DFT results

Within r²SCAN+D3(BJ), ordered PtS0.75Te1.25 (P3m1, #156) (remark: doubtful) is found to have a c-axis lattice parameter of 20.48 Å.

Within PBEsol, Sb at the Cr position in LaCr2Si2C (P4/mmm, #123) (1/8 substitution) is found to have a c-axis lattice parameter of 5.393 Å, an average nearest-neighbor distance at the 2-coordinate dopant site of 2.230 Å and a volume change per atom of 4.338 %.

W at the vanadium position in VNi2Ga (I4/mmm, #139) (1/8 substitution) was studied in PBEsol (remark: doubtful), where its c-axis lattice parameter equals 6.139 Å.

Ca at the Ba position in rhombohedral BaCN2 (1/12 substitution) was studied in HSE06, where its c-axis lattice parameter equals 7.355 Å, its average nearest-neighbor distance at the 10-coordinate dopant site equals 2.786 Å and its volume change per atom equals -2.748 %.

Within r2SCAN, SrPdSi3 (I4mm, #107) (remark: doubtful: the k-mesh, or the interpolation on it, may be too coarse) is found to have a c-axis lattice parameter of 10.06 Å. When SrPdSi3 (I4mm) is measured, c = 10.029 Å (X-ray powder diffraction).

P at the Cu position in chalcopyrite CuAlSe2 (1/10 substitution) was studied in r2SCAN, where its c-axis lattice parameter equals 11.02 Å, its average nearest-neighbor distance at the 4-coordinate dopant site equals 2.487 Å and its volume change per atom equals 1.223 %.

S at the O position (site 4 of 4) in Sr4Cr3O10 (I4/mmm, #139) (dopant: S, 5%) was studied in r2SCAN (remark: not the ground state), where its c-axis lattice parameter equals 27.84 Å, its average nearest-neighbor distance at the 2-coordinate dopant site equals 2.205 Å and its volume change per atom equals 5.232 %.

Within r2SCAN, S at the O position in Ag3CuO2 (R-3m, #166) (1/8 substitution) (remark: doubtful: two programs disagree under PBEsol) is found to have a c-axis lattice parameter of 7.226 Å.

Within r2SCAN, Sn at the Hf position (13-fold site) in Hf5Te4 (I4/m, #87) (1/15 substitution) is found to have a c-axis lattice parameter of 3.818 Å, an average nearest-neighbor distance at the 13-coordinate dopant site of 3.284 Å and a volume change per atom of 1.390 %.

Within r2SCAN, Cl at the O position (4-fold site) in BaCaCuBiO5 (P4mm, #99) (1/20 substitution) is found to have a c-axis lattice parameter of 8.992 Å, an average nearest-neighbor distance at the 2-coordinate dopant site of 2.498 Å and a volume change per atom of 3.876 %.

Within r2SCAN, S at the O position in CaB2SiO6 (R-3, #148) (dopant: S, 16.7%) is found to have a c-axis lattice parameter of 16.63 Å, a mean shortest interatomic distance from the doping site of 1.806 Å and a volume change per atom of 15.28 %.

AgNCO (R-3, #148) was studied in HSE06, where its c-axis lattice parameter equals 5.760 Å. When it is measured, a = 15.39, c = 5.713 Å (diffraction).